Computed values

A neutral tellurium-on-silicon antisite in Cu<sub>2</sub>ZnSiSe<sub>2</sub>Te<sub>2</sub> [Fmm2, No. 42] (32-atom cell) was studied in HSE06, where its computed largest energy gap near the Fermi level equals 0.865 eV and its computed energy of the lowest unoccupied state relative to the highest occupied state equals 0.865 eV.

TaNbO<sub>5</sub> [P2/m, No. 10] was studied in r2SCAN+rVV10, where its computed largest energy gap near the Fermi level equals 2.233 eV and its computed energy of the lowest unoccupied state relative to the highest occupied state equals 2.233 eV.

Within rev-vdW-DF2, the neutral fluorine interstitial in Ge<sub>8</sub>S<sub>3</sub>SeTe<sub>4</sub> [P1, No. 1] (32-atom cell) is found to have a computed largest energy gap near the Fermi level of 0.557 eV and a computed energy of the lowest unoccupied state relative to the highest occupied state of 0.000 eV.

Ti substituting for Sr in SrHfO3 [Pnma] (1 in 8) was studied in GW (G0W0@HSE06) (remark: doubtful), where its computed largest energy gap near the Fermi level equals 3.018 eV. When SrHfO3 (Pnma) is measured, the band gap is 6.1 eV (film, spectroscopic ellipsometry).